Simulation summary

hafnium (Hf) (Im-3m, cubic), under 2 GPa
functional: BLYP
average volume per atom: 22.3 Å³ per atom
measured: Hf (P63/mmc) at ambient pressure: volume = 22.35 Å³/atom (diffraction)

InNaSe2 (R-3m, rhombohedral), +2.4% [1-100] uniaxial strain
functional: DFT (PBEsol)
average volume per atom: 24.1 Å³ per atom
measured: unstrained InNaSe2 (R-3m): volume = 23.79 Å³/atom (diffraction)

AgAuO (Cmme, orthorhombic), +0.8% [100] uniaxial strain
functional: DFT (PBEsol)
average volume per atom: 17.1 Å³ per atom

Co2IrRuSi4 (Pm, monoclinic)
functional: MACE-MPA-0 (machine-learned potential)
average volume per atom: 12.9 Å³ per atom

MoW7 (P-4m2, tetragonal)
functional: rVV10
average volume per atom: 16.8 Å³ per atom

CN3Nb2Ti2 (Pmmm, orthorhombic), -1% isotropic strain within the (100) plane
functional: DFT (PBEsol)
average volume per atom: 10.0 Å³ per atom

AlB2-type scandium diboride
functional: DFT (PBEsol)
average volume per atom: 9.9 Å³ per atom
measured: volume = 10.08 Å³/atom (diffraction)

HfSnO4 (P21/c)
functional: MACE-MPA-0+D3(BJ) (machine-learned potential)
average volume per atom: 12.5 Å³ per atom